DFT results

At the PBEsol level, USbTe in No. 129 shows an electronic DOS in a window of about ±0.4 eV centered on the Fermi energy of 2.162 states/eV per atom, a DOS spin polarization near E<sub>F</sub> of 86.38 % and a largest atomic spin magnetic moment of 2.280 Bohr magnetons. In the lab, it shows an ordered moment of 1.93 μB (tetragonal P4/nmm, single crystal, for U, magnetization).

At the HSE06 level, cubic antiperovskite Sr<sub>3</sub>SnO shows a ΔH<sub>f</sub> of -1.57 eV per atom.

According to r2SCAN, ordered TiSe<sub>0.5</sub>S<sub>0.5</sub> in No. 187 (superlattice with a 1 + 1 repeat) has a density of 5.380 g/cm³, a mean nearest-neighbor separation of 2.512 angstrom, a length of lattice vector a of 3.342 angstrom, a lattice parameter c of 6.599 angstrom, an average nearest-neighbor distance around Se (CN = 6) of 2.594 angstrom and an average nearest-neighbor distance around S (CN = 6) of 2.485 angstrom.

According to r2SCAN, Ti<sub>2</sub>Rh in No. 12 has a mean atomic volume of 15.5 Å3/atom.

According to r2SCAN, Ba<sub>3</sub>SSe<sub>2</sub> in No. 164 has a ΔH<sub>f</sub> of -2.40 eV per atom.

According to vdW-DF2, Zr<sub>4</sub>CoIr in No. 97 (remark: doubtful: it includes the strain energy of another functional's geometry) has a ΔH<sub>f</sub> of -0.44 eV per atom.

According to r2SCAN, ordered Sr<sub>0.5</sub>Ca<sub>0.5</sub>NiSnGe<sub>2</sub> in No. 38 (superlattice with a 1 + 1 repeat) has an electronic DOS in a window of about ±0.4 eV centered on the Fermi energy of 0.348 states/eV per atom.

According to LAK, CsSnI<sub>3</sub> in No. 160 (remark: doubtful: the k-mesh, or the interpolation on it, may be too coarse) has a theoretical bandgap energy of 0.50 eV.

At the r2SCAN level, Ir<sub>2</sub>Si in No. 62 shows an electronic DOS in a window of about ±0.4 eV centered on the Fermi energy of 0.457 states/eV per atom.

At the r2SCAN+SOC level, CdHgZn<sub>4</sub>Se<sub>2</sub>Te<sub>4</sub> in No. 21 (superlattice with a 2 + 2 repeat) (remark: doubtful: it includes the strain energy of another functional's geometry) shows a ΔH<sub>f</sub> of -0.41 eV per atom.

According to optPBE-vdW, Ba<sub>2</sub>SbSnAs in No. 11 has a ΔH<sub>f</sub> of -0.88 eV per atom.

At the r2SCAN level, rutile-type ZrO<sub>2</sub> shows a hole effective mass (harmonic mean over directions) of 1.940 m0.

According to PBEsol, Ni<sub>2</sub>BC in No. 12 (superlattice with a 2 + 2 repeat) has an electronic DOS in a window of about ±0.4 eV centered on the Fermi energy of 0.453 states/eV per atom, a G<sub>H</sub> of 80.12 GPa, an isotropic Young's modulus in the Voigt–Reuss–Hill (VRH) scheme of 216.6 GPa, a Poisson's ratio ν<sub>H</sub> in the Hill approximation of 0.352, a longitudinal sound velocity v<sub>l</sub> (polycrystalline) of 6.933 km s⁻¹ and a polycrystalline transverse sound velocity of 3.315 km s⁻¹.

At the BLYP+D3(BJ) level, K$_2$ZnCdF$_6$ in P4/mmm (2/2 superlattice) shows a theoretical bandgap energy of 3.18 eV.

At the WC level, ordered Fe<sub>3</sub>Al<sub>0.5</sub>Ga<sub>0.5</sub> in No. 123 (superlattice with a 1 + 1 repeat) shows a ΔH<sub>f</sub> of -0.15 eV per atom.

At the N12 level, AgLaPdPtAl2 in P2/m (1 + 1 superlattice) shows an electronic DOS in a window of about ±0.4 eV centered on the Fermi energy of 0.548 states/eV per atom.

At the r2SCAN level, ordered Zr<sub>2</sub>Se<sub>0.5</sub>S<sub>0.5</sub> in No. 12 shows a theoretical bandgap energy of 0.00 eV.

At the r2SCAN level, YSiGe in P6/mmm (4 + 4 superlattice) shows a mean atomic volume of 20.4 Å3/atom.

According to HSE06, B2 ScPd has a theoretical bandgap energy of 0.00 eV. In experiments on it, the band gap is 0 eV (CsCl type, a metal, no gap).

At the PET-MAD-S 1.6+D3(BJ) (machine-learned potential) level, a 2D sheet of ordered GaTe<sub>0.5</sub>Se<sub>0.5</sub> shows a ΔH<sub>f</sub> of -0.48 eV per atom.

At the r2SCAN level, UPt<sub>4</sub>Sn in No. 216 shows a mean atomic volume of 18.4 Å3/atom.

According to PET-MAD-S 1.6 (machine-learned potential), Au<sub>3</sub>Sn in No. 44 has a bulk modulus K of 93 GPa.

According to SevenNet-0 (machine-learned potential), Li4CaPbP2H2 in C2/m (2 + 2 superlattice) has a bulk modulus K of 42 GPa.

According to mTASK, Pt4CuAl3 in Pmmm has a theoretical bandgap energy of 0.00 eV.

At the LDA level, FeCoNi<sub>2</sub> in No. 123 shows a magnetic moment of 1.36 μB/atom.

At the MACE-MPA-0 (machine-learned potential) level, PtPdFe<sub>3</sub> in No. 107 shows a mean atomic volume of 13.6 Å3/atom.

According to HSE06, ZrNbC in No. 164 (superlattice with a 2 + 2 repeat) (remark: doubtful: it includes the strain energy of another functional's geometry) has a ΔH<sub>f</sub> of -0.67 eV per atom.

At the PBEsol level, MgCdScN in No. 10 (superlattice with a 3 + 3 repeat) shows a mean atomic volume of 17.6 Å3/atom.

According to HLE16, Mg<sub>3</sub>Cd<sub>3</sub>Se<sub>2</sub>Te<sub>4</sub> in No. 8 has a theoretical bandgap energy of 2.21 eV.

At the PET-MAD-S 1.6 (machine-learned potential) level, Zr<sub>3</sub>CuAuIn in No. 51 (superlattice with a 2 + 2 repeat) shows a G<sub>H</sub> of 29.36 GPa, an isotropic Young's modulus in the Voigt–Reuss–Hill (VRH) scheme of 80.16 GPa, a Poisson's ratio ν<sub>H</sub> in the Hill approximation of 0.365, a longitudinal sound velocity v<sub>l</sub> (polycrystalline) of 3.877 km s⁻¹, a polycrystalline transverse sound velocity of 1.788 km s⁻¹ and an elastic-constant Debye temperature T<sub>D</sub> of 222.6 K.

At the HSE06 level, Ba2La2Cu2Se3S3 in Pm (1 + 1 superlattice) shows a ΔH<sub>f</sub> of -1.87 eV per atom.

According to PET-OMAD-S (machine-learned potential), KTaO3 in Pm-3m has a mean atomic volume of 12.7 Å3/atom. Measurements on it find a volume of 12.69 Å³/atom (298 K, diffraction).